Simulation summary

Within SevenNet-0 (machine-learned potential), hexagonal Zr₁₀Al₃P₃ (P-62m, no. 189) is found to have a wavenumber of the lowest-lying optical phonon at the Brillouin zone centre (negative if imaginary) of 60.47 cm⁻¹.
hexagonal IrCuAl₆ (P-6m2, no. 187) was studied in PET-MAD-S 1.6 (machine-learned potential), where its wavenumber of the lowest-lying optical phonon at the Brillouin zone centre (negative if imaginary) equals -63.49 cm⁻¹.
Within PBEsol, tetragonal RuNiPt₂ (P4/mmm, no. 123) is found to have a wavenumber of the lowest-lying optical phonon at the Brillouin zone centre (negative if imaginary) of 114.5 cm⁻¹.
Within PBE+D3(BJ), trigonal ordered GaTe₀.₂₅Se₀.₇₅ (P3m1, no. 156) (-1% biaxial strain in the (0001) plane) is found to have a wavenumber of the lowest-lying optical phonon at the Brillouin zone centre (negative if imaginary) of 18.59 cm⁻¹.
Within MACE-MPA-0 (machine-learned potential), Li2PBiO6 (R3) is found to have a wavenumber of the lowest-lying optical phonon at the Brillouin zone centre (negative if imaginary) of 107.8 cm⁻¹.
tetragonal ordered KI₀.₅Br₀.₅ (P4/mmm, no. 123) was studied in PBE+D3, where its wavenumber of the lowest-lying optical phonon at the Brillouin zone centre (negative if imaginary) equals 32.49 cm⁻¹.
Within PBEsol, cubic ordered Ba₀.₅Sr₀.₅Zr₀.₅Ti₀.₅O₃ (F-43m, no. 216) (at 5 GPa) is found to have a wavenumber of the lowest-lying optical phonon at the Brillouin zone centre (negative if imaginary) of -97.11 cm⁻¹ and a one-third of the trace of the high-frequency dielectric tensor of 5.499.
Within PBEsol, tetragonal tungsten(VI) sulfide (P4/nmm, no. 129) is found to have a wavenumber of the lowest-lying optical phonon at the Brillouin zone centre (negative if imaginary) of -90.51 cm⁻¹.
cubic Li₂AuGe (F-43m, no. 216) was studied in PBE, where its wavenumber of the lowest-lying optical phonon at the Brillouin zone centre (negative if imaginary) equals 123.1 cm⁻¹.
trigonal ordered Si₀.₅Ge₀.₅ (P3m1, no. 156) was studied in PBEsol, where its wavenumber of the lowest-lying optical phonon at the Brillouin zone centre (negative if imaginary) equals 53.21 cm⁻¹.
cubic PbTiO3 (Pm-3m) was studied in PET-OMat-S+D3(BJ) (machine-learned potential), where its wavenumber of the lowest-lying optical phonon at the Brillouin zone centre (negative if imaginary) equals -167.7 cm⁻¹.
Within PET-OMAD-S (machine-learned potential), cubic tricesium antimonide (+1.6% biaxial strain in the (110) plane) is found to have a wavenumber of the lowest-lying optical phonon at the Brillouin zone centre (negative if imaginary) of 24.67 cm⁻¹.
orthorhombic GeSi₅ (Imm2, no. 44) was studied in PET-OMat-S (machine-learned potential), where its wavenumber of the lowest-lying optical phonon at the Brillouin zone centre (negative if imaginary) equals 122.1 cm⁻¹.
As measured, LuTaO4 (M'-type fergusonite, P2/a, P2/c) has an electronic permittivity of 4.18 (ceramic, 300 K, infrared reflectivity fit). Within PBE, orthorhombic lutetium orthotantalate (Cmmm, no. 65) is found to have a wavenumber of the lowest-lying optical phonon at the Brillouin zone centre (negative if imaginary) of -93.44 cm⁻¹ and a one-third of the trace of the high-frequency dielectric tensor of 4.791.
Within PBEsol, rhombohedral CuAlTi₂O₆ (R3, no. 146) (-0.75% biaxial strain in the (0001) plane) is found to have a wavenumber of the lowest-lying optical phonon at the Brillouin zone centre (negative if imaginary) of 92.37 cm⁻¹.
rhombohedral ordered In₀.₅Al₀.₅As₀.₅P₀.₅ (R3m, no. 160) was studied in PBEsol, where its wavenumber of the lowest-lying optical phonon at the Brillouin zone centre (negative if imaginary) equals 66.05 cm⁻¹.